DFT results

| crystal | symmetry | case | theory | result | experimental value |
|---|---|---|---|---|---|
| Na3CoO3 | I-43m, no. 217 | uniaxial strain ε = -0.75% along [001] | DFT (PBE) | largest on-site spin moment 2.669 μ_B; E(ε) − E(0) 0.182 meV/atom; σ_uniaxial (tensile > 0) -0.383 GPa | - |
| A15 V3Ir | - | - | DFT-LDA | formation energy -0.5 eV atom⁻¹ | - |
| AgInAsCl | I212121 | -1% biaxial strain in the (001) plane | DFT (PBEsol) | cell volume per atom 27 Å³ per atom | - |
| HfNbSe4 | P2/m, no. 10 | under 1 GPa pressure | r2SCAN+rVV10 | DOS within ~0.2 eV of E_F 0.399 states/eV per atom | - |
| BaK2S2 | P-3m1, no. 164 | - | DFT (PBEsol) | cell volume per atom 32 Å³ per atom | - |
| tetragonal NaNbO3 | P4/mbm | - | DFT-LDA | cell volume per atom 12 Å³ per atom | NaNbO3 (Pbcm): volume = 11.88 Å³/atom (diffraction) |
| rock-salt barium monoselenide | Fm-3m, no. 225 | - | PET-OMAD-S (machine-learned potential) | compression modulus 39 GPa | bulk modulus = 36 GPa (NaCl type, mean cation polyhedral modulus, equals crystal's by symmetry) |
| rock-salt yttrium monosulphide | Fm-3m, no. 225 | - | DFT-LDA | DOS within ~0.2 eV of E_F 0.415 states/eV per atom; mean carrier speed at the Fermi energy 9.549 10⁵ m/s; G_VRH 51.92 GPa; polycrystalline Young's modulus (Hill) 135.2 GPa; C11 286.0 GPa; C12 28.09 GPa | shear modulus = 48.88 GPa (NaCl type, polycrystal), Young's modulus = 125.5 GPa (single crystal, isotropic average of ultrasonic single-crystal elastic constants), C11 = 250 GPa, C12 = 20 GPa |
| Na2HgF4 | I4/mmm, no. 139 | under 2 GPa pressure | DFT (r2SCAN) | CBM effective mass 0.63 m_0 | - |
| β-tridymite silicon(IV) oxide | - | - | DFT (PBEsol) | a 5.259 Å; c-axis lattice parameter 8.582 Å; mass density 1.942 g/cm3; average nearest-neighbor distance 1.610 Å; shortest O–neighbor distance in the first coordination shell 1.610 Å; first-shell O bond distance (max.) 1.610 Å | a = 5.046, c = 8.256 Å (tridymite), density = 2.192 g/cm³ (β-tridymite) |
| GaAlNP | Cm, no. 8 | - | DFT-LDA | DOS within ~0.4 eV of E_F 0.039 states/eV per atom | - |
| PdAuSn6Bi2 | C2, no. 5 | - | AM05 | DOS within ~0.2 eV of E_F 0.448 states/eV per atom | - |